First-principles data

In experiments on unstrained NiPS3 (C2/m), the ordered moment is 1.05 μB (for Ni, by neutron diffraction). At the DFT-LDA level, monoclinic nickel phosphorus trisulfide (NiPS3) (space group #12) (uniaxial [100] strain of +3%) (remark: not the ground state) shows a DOS within ~0.2 eV of E_F of 0.667 states/eV per atom and a highest spin moment of any atom of 0.000 Bohr magnetons.
According to revPBE, a sheet of HfSnSe4 (on the lattice of HfSnS4) (remark: doubtful) has a DOS within ~0.2 eV of E_F of 0.189 states/eV per atom.
At the MACE-MPA-0 (machine-learned potential) level, Nb4AlN5 (space group R-3m) shows a volume of 10.5 Å3/atom.
At the r2SCAN meta-GGA level, cubic Ag2SnBr6 (space group #225) (in the unit cell of K2SnBr6) shows a mean nearest-neighbour (NN) spacing of 2.871 Å and an average distance from the Ag site to its 12 nearest neighbors of 3.760 Å.
At the SevenNet-l3i5 (machine-learned potential) level, hexagonal CaPt5 (space group #191) shows a formation energy per atom of -0.54 eV/atom.
According to DFT (PBE), BaSnP2O8 (space group C2/m) (-1.5% uniaxial strain along [010]) has a softest optical mode frequency at q = 0 (negative if unstable) of 36.32 cm-1, a one-third of the trace of the high-frequency dielectric tensor of 2.920 and a mean long-wavelength refractive index of 1.709.
According to DFT (PBE), TaWMoAs3 (space group P-6m2) (on the lattice of TaWMoP3) has a calculated bandgap energy of 0.00 eV.
According to DFT (PBE), orthorhombic Fe2Pt3Ni3 (space group #65) (at a pressure of 15 GPa) has a net magnetic moment μ of 1.17 Bohr magnetons per atom.
At the optB88-vdW level, Ba2TiSnO6 (space group Amm2) (+2.4% uniaxial strain along [100]) shows a CBM effective mass of 0.35 m_0.
Experimentally, unstrained SrC2 (I4/mmm) has a = 4.11 Å. Experimentally, unstrained SrC2 (tetragonal, I4/mmm) has a density of 3.2 g/cm³. According to DFT (PBE), strontium carbide-I (uniaxial [110] strain of -3%) has an a-axis lattice constant of 4.070 Å, a length of lattice vector c of 6.822 Å, a ρ_calc of 3.283 g cm⁻³, a mean nearest-neighbour (NN) spacing of 1.768 Å, a shortest C–neighbor distance in the first coordination shell of 1.261 Å and a longest center-to-vertex distance in the C coordination polyhedron of 1.261 Å.
According to TPSS, tetragonal Zr2Ge2TeO (space group #99) (at a pressure of 5 GPa) (remark: doubtful: the average over energy may be far from the value at the Fermi level itself, and can even change the other way) has a DOS within ~0.2 eV of E_F of 0.163 states/eV per atom.
At the DFT (PBE) level, cubic ordered Sn0.5Ge0.5 (space group #216) shows a volume of 29.9 Å3/atom.
According to optB88-vdW, trigonal MoSeTe (space group #164) (ε_biax = -3.6% in the (0001) plane) has an E_strain of 35.62 meV/atom and a ⟨σ_∥⟩ (tension positive) of -6.825 GPa.
At the HSE06@PBE level, orthorhombic In2GaP3 (space group #44) (uniaxial [001] strain of -0.8%) shows a calculated bandgap energy of 1.58 eV.
According to SevenNet-0 (machine-learned potential), cubic Cs2LiGaCl6 (space group #225) has a polycrystalline longitudinal sound velocity of 3.055 km s⁻¹, a transverse sound velocity v_t of the polycrystalline aggregate of 1.504 km s⁻¹ and a θ_D from the mean sound velocity of 167.4 K.
In the lab, PbF2 (Fm-3m) shows a highest zone-centre phonon of 257 cm⁻¹ (300 K, Raman scattering). At the DFT (PBE) level, cubic lead fluoride (PbF2) (space group #225) (remark: without LO-TO splitting) shows a highest phonon wavenumber at q = 0 (without LO–TO splitting) of 237 cm-1.